First-principles data

SevenNet-0 (machine-learned potential) gives InPS4 (I-4) (-2% biaxial strain in the (001) plane) a volume of 25.3 Å³ per atom. Experimentally, unstrained InPS4 (I-4) has a volume of 23.87 Å³/atom (diffraction).
vdW-DF-cx gives AsSbI6 (R3) a mean electron mass of 0.56 electron masses.
DFT-PBEsol predicts that a two-dimensional crystal of Ge4P2BrCl (remark: doubtful) has a hole mass (harmonic mean over directions) of 0.693 m_e.
DFT (LDA) predicts that WC-type NbN (+1% biaxial strain in the (0001) plane) has a volume of 10.7 Å³ per atom. Measurements on unstrained NbN (P-6m2) find a volume of 10.44 Å³/atom (diffraction).
PBE+U gives MgCoO2 (Pmn21) (-1% biaxial strain in the (010) plane) a net moment of 0.75 μB per atom.
PET-OMat-S (machine-learned potential) predicts that PdNiAuZn (P4222) has a highest zone-centre vibration of the computed cell of 214.6 cm⁻¹ and an energy relative to the F-43m order of 8.736 meV/atom.
AM05 gives calcite-type LuBO3 a mean electron mass of 0.47 electron masses.
GW (G0W0@LDA) predicts that GeSiO4 (Cmmm) (+1% uniaxial strain along [010]) has a calculated band gap of 5.37 eV.